orthorhombic CuPS (#62), (0 1 1) face
functional: r²SCAN+rVV10
surface energy: 0.63 J/m2

monoclinic ZrTaO$_4$ (#12)
functional: a calculation of effective masses (r²SCAN on HSE06's structure, without spin-orbit coupling)
distance from the electrons' edge to the other spin's: 0.00 eV
electrons' distance to the next band at their edge: 0.05 eV
hole mass in the lightest direction: 0.81 mₑ
distance from the holes' edge to the other spin's: 0.00 eV

CaCu2O4 (I41/a), temperature: 300, mass of: Ca, mass: 300.0
functional: Boltzmann equation in r²SCAN, with Ca's mass set to 300
mean lattice thermal conductivity at 300 K by the Boltzmann equation in r2SCAN, with one element's mass changed: 10.44 W/(m K)
lattice thermal conductivity in its best direction at 300 K by the Boltzmann equation in r2SCAN, with one element's mass changed: 12.01 W/(m K)
lattice thermal conductivity in its worst direction at 300 K by the Boltzmann equation in r2SCAN, with one element's mass changed: 9.65 W/(m K)
ratio of the best direction's lattice thermal conductivity to the worst's at 300 K by the Boltzmann equation in r2SCAN, with one element's mass changed: 1.24
mean lattice thermal conductivity with one isotope of each element at 300 K by the Boltzmann equation in r2SCAN, with one element's mass changed: 10.70 W/(m K)
mean width of the phonons, as a share of their frequency, at 300 K by the Boltzmann equation in r2SCAN, with one element's mass changed: 1.16 %

tetragonal BeCdSi$_2$P$_4$ (#82)
functional: r2SCAN
lattice thermal conductivity in its best direction at 300 K by the Boltzmann equation in r2SCAN: 20.56 W/(m K)
rise in the lattice thermal conductivity in r2SCAN at 300 K with one isotope of each element: 4.58 %

triclinic Ca$_3$Ga$_3$N$_5$ (#2)
functional: r2SCAN
shear modulus: 51 GPa
Young's modulus: 132 GPa

Mn3SnH (Pm-3m), (110) surface
functional: r2SCAN
work function: 4.03 eV

orthorhombic ScNiSi (#62)
functional: r2SCAN
mean ε2 of the transitions between bands from 800 to 2500 nm: 24.8
mean absorption of a small sphere in water from 700 to 1350 nm: 6.7 μm² per μm³
mean absorption of a small sphere in water from 400 to 700 nm: 15.5 μm² per μm³

trigonal MgBe$_2$As$_2$ (#164)
functional: r2SCAN
formation energy: -0.44 eV/atom

Sc2Al3 (Fdd2), (110) surface
functional: r2SCAN
surface energy: 1.46 J/m2

hexagonal Hf$_9$Mo$_4$Co (#194)
functional: r2SCAN
magnetic moment: 0.00 μB/atom

orthorhombic TlY$_2$CuSe$_4$ (#63)
functional: HSE06
magnetic moment: 0.00 μB/atom

orthorhombic La$_3$Ni$_2$Ge$_2$ (#57)
functional: PBEsol
magnetic moment: 0.00 μB/atom

CdSn2As2 (R-3m), (01-12) surface
functional: r²SCAN+rVV10
work function: 4.26 eV

orthorhombic BiZn$_2$O$_2$(AsO$_4$) (#62)
functional: r²SCAN+rVV10
shear modulus: 38 GPa
Young's modulus: 103 GPa

famatinite-type Cu$_3$AsSe$_4$
functional: r²SCAN+rVV10
lowest plasma frequency of any direction: 1.73 eV
highest plasma frequency of any direction: 1.97 eV
plasma frequency along a: 1.97 eV
plasma frequency along b: 1.97 eV
plasma frequency along c: 1.73 eV
root-mean-square Fermi velocity: 3.60 10⁵ m/s

orthorhombic HfCrB$_4$ (#65), (2 2 1) face
functional: PBEsol
surface energy: 2.72 J/m2

tetragonal CuHg$_2$AlTe$_4$ (#121), temperature: 300, grain: 20
functional: r2SCAN
lattice thermal conductivity along c at 300 K by the Boltzmann equation in r2SCAN: 1.04 W/(m K)

Pr3AsSe2 (Immm)
functional: the Hubbard-I limit (on PBEsol, with multiplets scaled to measurement)
f ion's valence in the Hubbard-I limit: 3
energy to bring an electron from the filled bands into the f shell, in the Hubbard-I limit: 2.0 eV

monoclinic ScSbS$_3$ (#11)
functional: r2SCAN
magnetic moment: 0.00 μB/atom

orthorhombic BiMg$_2$VO$_6$ (#63)
functional: r2SCAN
computed band gap: 3.73 eV

Mg2GaSbO6 (R3)
functional: HSE06
computed band gap: 4.55 eV

orthorhombic Ag$_2$GeTe$_2$S (#36)
functional: HSE06
computed least direct gap: 0.90 eV

rhombohedral CuV$_2$(PO$_4$)$_3$ (#167)
functional: r²SCAN+U
magnetic moment: 0.00 μB/atom

tetragonal Ta$_5$W$_5$Mo$_2$ (#123)
functional: r2SCAN
resistivity at 300 K: 4.9 μΩ cm